DFT results

When a sheet of Sb2Se3 (+4% uniaxial strain along a shortest lattice vector) is calculated with PET-MAD-S 1.6+D3(BJ) (machine-learned potential), the energy relative to the unstrained cell is 7.453 meV/atom and the uniaxial stress, positive in tension is 1.531 N/m.
When a two-dimensional structure of ordered InTe0.25Se0.625S0.125 (in-plane uniaxial ε = +1.5%, ⊥ shortest lattice translation) is calculated with PBE+D3(BJ), the hole mass (harmonic mean over directions) is 0.273 m_e.
In the lab, unstrained BeSe (F-43m) shows an electronic permittivity of 6.1. When zinc-blende BeSe (-2.4% axial strain in the [111] direction) is calculated with PBEsol, the lowest optical phonon at the zone centre (negative if imaginary) is 515.8 cm⁻¹, the mean electronic relative permittivity is 6.151, the long-wavelength refractive index (mean over directions) is 2.480 and the birefringence (extraordinary less ordinary index) is -0.019.
When YN (Fm-3m) is measured, the formation enthalpy is -71.5 kcal/mol (fcc, 298 K). When rock-salt YN (Fm-3m) is calculated with MACE-MPA-0 (machine-learned potential), the energy of formation is -1.75 eV per atom.
When tetragonal Na4AsBr (I4/mmm, No. 139) (-3% equibiaxial strain in (001), other strain components zero) is calculated with LDA, the lowest optical phonon at the zone centre (negative if imaginary) is -33.84 cm⁻¹.
Experiment gives ZnS (phase not stated) an electronic permittivity of 5.17. Experiment gives ZnS (sphalerite, F-43m) a refractive index of 2.368 (visible). Experiment gives ZnS (wurtzite, P63mc) a size of the birefringence of 0.004 (single crystal, at 1400 nm). We ran PBEsol on 4H-ZnS (P63mc) and found that its lowest optical phonon at the zone centre (negative if imaginary) is 56.89 cm⁻¹, its mean electronic relative permittivity is 6.029, its long-wavelength refractive index (mean over directions) is 2.455 and its birefringence (extraordinary less ordinary index) is 0.012.
When GaS (P63/mmc) is measured, a = 3.59, c = 15.44 Å (α, hexagonal) and the density is 3.86 g/cm³ (298 K). When beta-GaS (P63/mmc, No. 194) is calculated with PBE+D3(BJ), the lattice constant a is 3.587 Å, the lattice constant c is 15.42 Å, the density is 3.936 g/cm³, the mean distance to the nearest neighbour is 2.340 Å, the shortest distance from S to its first shell of neighbours is 2.340 Å and the longest distance from S to its first shell of neighbours is 2.340 Å.
We ran PET-OMat-S (machine-learned potential) on trigonal Pb5HgSe5Te (P3m1, No. 156) (remark: without LO-TO splitting) and found that its top optical phonon is 142 cm⁻¹.
When rhombohedral ordered ZnS0.5Se0.5 (R-3m, No. 166) is calculated with PBE, the density is 5.578 g/cm³, the mean distance to the nearest neighbour is 2.599 Å, the lattice constant a is 3.695 Å, the lattice constant c is 18.27 Å and the mean distance from the Zn site to its 6 nearest neighbours is 2.621 Å.
When orthorhombic Ga3PAs2 (Imm2, No. 44) (-2.25% [001] uniaxial strain, lateral dimensions fixed) is calculated with HSE06@PBE, the calculated band gap is 1.47 eV.
We ran PBEsol on monoclinic Ga2AlPAs2 (Cm, No. 8) and found that its calculated band gap is 1.25 eV.
We ran LDA on monoclinic TaNbCN (Pm, No. 6) and found that its energy of formation is -0.49 eV per atom.